Calculations on PtSeO4 (I-4) with r2SCAN yield an atomic volume of 13.5 A^3/atom.
Calculations on HfCo2B2 (I4/mmm) with BEEF-vdW yield an atomic volume of 10.2 A^3/atom.
Calculations on Hg6Se5Te (P3m1) with PET-MAD-S 1.6 (machine-learned potential) yield an atomic volume of 30.7 A^3/atom.
With PET-OMat-S (machine-learned potential), we obtain for Ga3GeCN3 (Pm) an atomic volume of 11.9 A^3/atom.
With r2SCAN, we obtain for Pb2SnSTe2 (P3m1) (biaxially strained by +1.6% in the (0001) plane) an atomic volume of 31.8 A^3/atom.
With PET-MAD-S 1.6 (machine-learned potential), we obtain for CsO (Cmce) an atomic volume of 26.2 A^3/atom. Experimentally, CsO (Immm) has a volume of 26.11 Å³/atom (diffraction).
With PET-OMAD-S+D3(BJ) (machine-learned potential), we obtain for Au2S (Pn-3m) (under an applied pressure of 1 GPa) an atomic volume of 22.9 A^3/atom. Measurements on Au2S (Pn-3m) at ambient pressure find a volume of 21.09 Å³/atom (diffraction).
With TM, we obtain for Ir (R-3m) an atomic volume of 14.1 A^3/atom. Experimentally, Ir (Fm-3m) has a volume of 14.15 Å³/atom (diffraction).